We ran PBEsol on BST 50/50 [Cm] ((001) biaxial strain, ε = +4.5%) and found that its cell volume per atom is 13.0 A^3/atom. When LaNiGa2 [Cmmm] (at 12 GPa) is calculated with r²SCAN, the cell volume per atom is 17.7 A^3/atom. When fcc elemental gallium is calculated with rev-vdW-DF2, the cell volume per atom is 19.2 A^3/atom. When Ga (Cmcm) is measured, the volume is 18.63 Å³/atom (220 K, diffraction). We ran PBE on PtNiSi2 [Pmc21] (+1.5% biaxial strain in the (100) plane) and found that its cell volume per atom is 13.9 A^3/atom. We ran PBE on monoclinic silver antimony disulfide [C2/c] (-1.5% uniaxial strain parallel to [001]) and found that its cell volume per atom is 24.6 A^3/atom. As measured, unstrained AgSbS2 (C2/c) has a volume of 23.17 Å³/atom (diffraction). When Ba2BiNbO6 [P4/mmm] (at 2.5 GPa) is calculated with r²SCAN+D3(BJ)-ATM, the cell volume per atom is 15.4 A^3/atom. When PbCdS2 [P3m1] (at 2 GPa) is calculated with PET-OMat-S (machine-learned potential), the cell volume per atom is 29.4 A^3/atom. When TaBiSb2O10 [Pm] is calculated with PBE, the cell volume per atom is 15.0 A^3/atom. We ran PET-OMAD-S (machine-learned potential) on Ta3VW2N6 [Pmm2] and found that its cell volume per atom is 10.1 A^3/atom. We ran PET-MAD-S 1.6 (machine-learned potential) on TiMoN2 [P-6m2] (P-6m2 order with 6% unlike pairs) and found that its cell volume per atom is 9.9 A^3/atom. When HfNb3Se8 [Cmmm] is calculated with PBEsol, the cell volume per atom is 23.4 A^3/atom. We ran PBE on Pb3WS6 [Fm-3m] and found that its cell volume per atom is 26.3 A^3/atom. We ran PET-MAD-S 1.6 (machine-learned potential) on TiMoSi2 [Pmc2_1] ((100) biaxial strain, ε = +2.25%) and found that its cell volume per atom is 14.4 A^3/atom. When In5P3As2 [R3m] is calculated with MACE-MPA-0 (machine-learned potential), the cell volume per atom is 27.8 A^3/atom. We ran CHGNet 0.3.0 (machine-learned potential) on Cd5ZnO6 [P-3m1] ((0001) biaxial strain, ε = +3%) and found that its cell volume per atom is 13.4 A^3/atom. When Ti2NbN3 [Cmcm] is calculated with PBEsol, the cell volume per atom is 9.7 A^3/atom.